Simulation summary

When ordered Ta0.4Nb0.6N (R-3m) is calculated with PET-MAD-S 1.6 (machine-learned potential), the shear modulus (VRH average) is 77.51 GPa, the isotropic Young's modulus in the Voigt–Reuss–Hill (VRH) scheme is 210.4 GPa, the C11 is 344.9 GPa, the C12 is 164.9 GPa, the C13 is 221.6 GPa and the C33 is 304.8 GPa. We ran MACE-MPA-0 (machine-learned potential) on Al2NP (P-4m2) and found that its formation energy is -0.84 eV per atom. We ran PET-OMAD-S (machine-learned potential) on GeSiS2Se2 (C2) (C2 order with 67% unlike pairs) and found that its cell volume per atom is 24.4 Å³ per atom. When rock-salt calcium monoselenide (+1.12% shear strain between [001] and [110]) is calculated with DFT (PBEsol) (remark: without LO-TO splitting), the highest phonon wavenumber at q = 0 (without LO–TO splitting) is 182 cm-1. Experiment gives unstrained CaSe (Fm-3m) a highest zone-centre phonon of 168 cm⁻¹ (single crystal, infrared reflection). We ran PET-OMat-S (machine-learned potential) on ψ-Au3In2 and found that its cell volume per atom is 22.0 Å³ per atom. We ran DFT (PBE) on HfGeO4 (I41md) (remark: without LO-TO splitting) and found that its highest phonon wavenumber at q = 0 (without LO–TO splitting) is 797 cm-1. We ran PBE+U on Sm2Mn2O7 (Fd-3m) and found that its cell parameter a is 10.18 Å. When Sr2ZrRuO6 (P4/mmm) (at 4 GPa) is calculated with DFT (PBE) (remark: doubtful), the total magnetic moment per atom is 0.19 Bohr magnetons per atom. When ordered PtGe0.5Si0.5 (Pmc2_1) (+1% biaxial strain in the (001) plane) is calculated with DFT (PBEsol), the density of states within about 0.2 eV of the Fermi energy is 0.264 states/eV per atom. We ran DFT (PBE) on Cr2HF (P-4m2) (at 6 GPa) (remark: not the ground state) and found that its total magnetic moment per atom is 0.99 Bohr magnetons per atom. We ran revTPSS on ordered SnS0.125Te0.875 (Pmmm) (remark: doubtful: it includes the strain energy of another functional's geometry) and found that its formation energy is -0.33 eV per atom. When TaGe (I-4m2) is calculated with DFT (PBEsol), the D_calc is 12.04 g/cm³, the nearest-neighbor distance averaged over all atoms is 2.577 Å, the cell parameter a is 4.952 Å, the unit-cell edge length c is 2.852 Å and the avg. NN distance at the Ta site (6 neighbors) is 2.668 Å. When tetragonal caesium superoxide (at 1 GPa) is calculated with DFT (PBE), the calculated band gap is 0.00 eV. We ran PBE+D3(BJ) on Bi2Se (P-3m1) and found that its cell parameter a is 4.175 Å, its unit-cell edge length c is 24.05 Å, its D_calc is 9.091 g/cm³, its nearest-neighbor distance averaged over all atoms is 3.019 Å, its minimum distance from Se to its nearest neighbors is 2.937 Å and its longest Se bond length in the first coordination shell is 3.233 Å. We ran DFT (PBE) on Ba2ScTaO6 (P4/mmm) and found that its cell volume per atom is 14.3 Å³ per atom. When ordered SnS1.75Se0.25 (R3m) (+2% uniaxial strain along [0001], other dimensions held) is calculated with DFT (PBE), the calculated direct band gap is 1.062 eV. We ran DFT (PBE) on MnCoPdNi (Pmmm) (-3% biaxial strain in the (100) plane, other dimensions held) (remark: doubtful) and found that its spin polarisation in the vicinity of the Fermi level is -25.63 % and its strain energy is 29.17 meV atom⁻¹. When SnVGe2 (Pmm2) is calculated with DFT (PBEsol), the density of states within about 0.2 eV of the Fermi energy is 0.605 states/eV per atom. We ran DFT (PBE) on Hf2SiN4 (Cc) and found that its formation energy is -1.32 eV per atom. We ran DFT (r2SCAN) on cubic caesium antimonide (at 1 GPa) and found that its calculated direct band gap is 1.502 eV. In the lab, Cs3Sb (alloy, Fd-3m) at ambient pressure shows a band gap of 1.6 eV (300 K). We ran optB86b-vdW on beta-Ge3N4 (P63/m) and found that its calculated band gap is 2.24 eV. We ran DFT (r2SCAN) on rock-salt lithium iodide (at 1 GPa) and found that its cell parameter a is 5.914 Å, its D_calc is 4.298 g/cm³, its nearest-neighbor distance averaged over all atoms is 2.957 Å, its minimum distance from Li to its nearest neighbors is 2.957 Å, its longest Li bond length in the first coordination shell is 2.957 Å and its volume change is -3.970 %. Experimentally, LiI (Fm-3m) at ambient pressure has a density of 4.08 g/cm³ (298 K, Eu-activated). Experimentally, LiI (rock salt, Fm-3m) at ambient pressure has a = 6 Å (X-ray diffraction). We ran LAK on zirconium(IV) selenide (ZrSe2) (P-3m1) (-2% uniaxial strain along [1-100]) and found that its calculated direct band gap is 1.282 eV. When unstrained ZrSe2 (P-3m1) is measured, the smallest direct gap is 1.61 eV. We ran DFT (LDA) on ScSbTe3 (C2) and found that its avg. NN distance at the Sc site (6 neighbors) is 2.948 Å.